Calculated properties

Crystal & Symmetry & System & Method & Remark & Result & expt. \\
\hline
lithium actinium lead selenide (LiAcPb₂Se₄) & I4/mmm, #139 & - & PBEsol & - & average volume per atom 28 A^3/atom & - \\
titanium tin oxide (TiSn₂O₆) & P3̄1m, #162 & - & HSE06 & - & average volume per atom 11 A^3/atom & - \\
Nb3Mo4Cu & I4/mmm & - & HSE12 & - & average volume per atom 16 A^3/atom & - \\
mercury zinc selenide (HgZnSe₂) & I4̄2d, #122 & - & r²SCAN & - & average electron effective mass 0.05 m_e & - \\
magnesium cadmium sulfide (MgCd₂S₃) & P3̄m1, #164 & - & r2SCAN+D3(BJ) & - & frequency of the lowest Γ-point optical mode (negative values denote imaginary frequencies) 80.94 1/cm; mean high-frequency relative permittivity 6.651; direction-averaged n(0) 2.579; double refraction (n_e − n_o) -0.008 & - \\
Pb₃Hg₃S₄Se₂ & P3m1, #156 & - & B3PW91 & - & calculated VBM–CBM gap 1.2 eV & - \\
Al₂IClBr₄ & P1, #1 & - & rev-vdW-DF2 & - & average volume per atom 29 A^3/atom & - \\
ScInN2 & P3m1 & at 12 GPa & r²SCAN & - & average volume per atom 13 A^3/atom & - \\
intermetallic CaLa₂Al₂ & Cmmm, #65 & - & PBEsol & without LO-TO splitting & maximum zone-center phonon frequency (no LO-TO splitting) 338 1/cm & - \\
sodium copper carbide (NaCuC₂) & P4/mmm, #123 & - & SCAN & - & calculated lowest direct band-gap energy E_dir 1.153 eV & - \\
intermetallic Ta₂NbCo₆Ga₃ & Immm, #71 & - & HSE03 & - & total magnetic moment per atom 0.5 μ_B/atom & - \\
Ga4NPAs2 & I-4 & - & HSE06 & - & calculated VBM–CBM gap 1.3 eV & - \\
strontium chromium fluoride (SrCrF₆) & R3̄, #148 & - & r²SCAN & - & frequency of the lowest Γ-point optical mode (negative values denote imaginary frequencies) 99.20 1/cm & - \\
intermetallic HfTiNbSn & P4mm, #99 & - & PBEsol & - & Θ_D (elastic) 295.4 K & - \\
InGa2NPAs & P1 & - & PBEsol & - & average volume per atom 19 A^3/atom & - \\
CuInTe₂ (copper indium telluride) & R3m, #160 & - & PET-OMAD-S (machine-learned potential) & - & single-crystal elastic constant C44 13.31 GPa; Poisson's ratio ν_H in the Hill approximation 0.336; longitudinal acoustic velocity (polycrystalline average) 3.374 km/s; transverse elastic wave velocity in the polycrystal 1.679 km/s; Θ_D (elastic) 181.3 K & CuInTe2 (I-42d): longitudinal speed of sound 3.516 km/s (polycrystal, 295 K, ultrasonic pulse-echo), transverse speed of sound 1.85 km/s (at room temperature, by ultrasonic pulse-echo, on a polycrystal), Debye temperature 195 K (calorimetric, specific heat); CuInTe2 (I-42d): Poisson's ratio 0.313 \\